DFT results

ZrHf3Se8 in No. 164, at a pressure of 1 GPa; rVV10; V/N 25.1 Å³ per atom
La2CdSi in Pmmm; r2SCAN+SOC; V/N 27.7 Å³ per atom
Y2LuAlO6 in R-3; SevenNet-l3i5+D3(BJ) (machine-learned potential); V/N 12.1 Å³ per atom
Hf5BN4 in No. 87, at a pressure of 3 GPa; vdW-DF3-opt1; V/N 11.8 Å³ per atom
V2NbTa4 in No. 65; HSE06; V/N 16.8 Å³ per atom
SrCs2F4 in No. 139; HSE06; V/N 24.4 Å³ per atom
Ta4Ge3Sn in R3m; HSE06; V/N 19.4 Å³ per atom
Sr4H3F5 in No. 215; PBEsol; V/N 16.0 Å³ per atom
SiGe in Cm; PBEsol; V/N 21.3 Å³ per atom
BeSe in P-3m1; r2SCAN+rVV10; V/N 18.5 Å³ per atom
wurtzite GaN, uniaxial [11-20] strain of +2.4%; r2SCAN; V/N 11.6 Å³ per atom [lab value: unstrained GaN (P63mc): volume 11.52 Å³/atom (diffraction)]
SrPdF6 in Fm-3m, +1% biaxial strain in the (001) plane; HSEsol; V/N 19.7 Å³ per atom
Al2Ru3W in No. 123, +2% biaxial strain parallel to (100); optB88-vdW; V/N 14.3 Å³ per atom
Ta6VCr2Co3 in Immm; r2SCAN (remark: doubtful); V/N 14.6 Å³ per atom
YAcNa2S4 in No. 10, at a pressure of 4.5 GPa; PBEsol; V/N 22.3 Å³ per atom
β-TeO3, uniaxial [0001] strain of +2%; PBEsol; V/N 11.7 Å³ per atom [lab value: unstrained TeO3 (R-3c): volume 11.27 Å³/atom (diffraction)]
AlB5P5As in No. 6; HISS; V/N 13.1 Å³ per atom
In4P3As in No. 156; vdW-DF3-opt2; V/N 26.6 Å³ per atom
BiCaO2I in No. 107; MACE-MPA-0 (machine-learned potential); V/N 22.2 Å³ per atom
In2Cu2Ag2TiZr in No. 115; HSE03+SOC; V/N 17.4 Å³ per atom
ZnCaGe in No. 194; r2SCAN; V/N 21.6 Å³ per atom
MgCaSe2 in No. 12; r2SCAN; V/N 28.0 Å³ per atom
LiAgTe in Cmme; HSE06; V/N 27.6 Å³ per atom
NiSe in Fm-3m; PBEsol; V/N 14.7 Å³ per atom [lab value: NiSe (P63/mmc): volume 15.51 Å³/atom (diffraction)]